First-principles data

With PET-OMAD-S (machine-learned potential), we obtain for NbNiSi in F-43m (at 3 GPa) a frequency of the lowest Γ-point optical mode (negative values denote imaginary frequencies) of 264.8 cm-1.
Calculations on Bi$_8$Te$_9$ in R$\bar{3}$m (+2.25% uniaxial strain along [11-20]) with PET-MAD-S 1.6+D3(BJ) (machine-learned potential) yield a ΔE vs. the undeformed cell of 1.781 meV per atom and an applied uniaxial stress (σ > 0 for tension) of 0.702 GPa.
With rVV10, we obtain for Pt3Li in Pm-3m a DOS within ~0.2 eV of E$_F$ of 0.614 states/eV per atom.
Calculations on MnFeCo$_2$ in Cmm2 with LDA yield a net spin moment of 1.76 μB per atom.
With LDA, we obtain for HfGeO4 in Cmmm (-1% biaxial strain in the (001) plane) an ε(0) of 19.0.
With GLLB-SC, we obtain for a nanosheet of Ge$_2$SSe a calculated E$_g$ of 1.82 eV.
Measurements on unstrained TaCo3 (Pm-3m) find a volume of 12.36 Å³/atom (diffraction). With EAM (force field), we obtain for gamma′-TaCo$_3$ (-1.5% biaxial strain in the (111) plane) a volume per atom of 12.1 A^3/atom.
When Al2S3 (P61) is measured, the band gap is 4.1 eV. Calculations on Al$_2$S$_3$ in R$\bar{3}$c with TASK yield a calculated smallest valence-to-conduction band gap at the same k-point of 3.983 eV.
Experiment gives TaB2 (P6/mmm) a = 3.1, c = 3.3 Å (hexagonal) and a density of 12.58 g/cm³. Calculations on AlB2-type TaB$_2$ with PBE yield a unit-cell edge length a of 3.100 Å, a unit-cell parameter c of 3.327 Å, a calculated density of 12.15 g cm⁻³ and an average nearest-neighbour interatomic distance of 2.008 Å.
Calculations on InB2N3 in C2/m with HSE06 yield a calculated smallest valence-to-conduction band gap at the same k-point of 1.314 eV.
When LaHg (Pm-3m) is measured, the volume is 28.85 Å³/atom (diffraction). Calculations on CsCl-type LaHg in Pm$\bar{3}$m with r²SCAN yield a volume per atom of 29.7 A^3/atom.
With PBEsol, we obtain for CuNi$_2$O$_3$ in C2/m (-2.4% uniaxial strain along [001], other dimensions held) an average nearest-neighbour interatomic distance of 1.988 Å, a minimum distance from Ni to its nearest neighbors of 1.977 Å and a maximum distance from Ni to its first-shell neighbors of 2.079 Å.
With GFN1-xTB (tight binding), we obtain for WMoS$_4$ in Cm (remark: doubtful) a m$_e$* of 0.80 m_0.
With MACE-MPA-0 (machine-learned potential), we obtain for MgZn3S3Te in P3m1 (-1.5% uniaxial strain along [11-20]) a volume per atom of 23.0 A^3/atom.
Calculations on Li$_6$CdCl$_8$ in Fm$\bar{3}$m with WC yield a calculated smallest valence-to-conduction band gap at the same k-point of 4.046 eV.
Calculations on O3-NaScO$_2$ in R$\bar{3}$m (+4.5% biaxial strain in the (0001) plane) with PBEsol yield a frequency of the lowest Γ-point optical mode (negative values denote imaginary frequencies) of 148.9 cm-1, a mean electronic dielectric constant ε$_∞$ of 3.946, a static refractive index n(0) averaged over directions of 1.986 and a birefringence Δn (n$_e$ − n$_o$) of -0.314.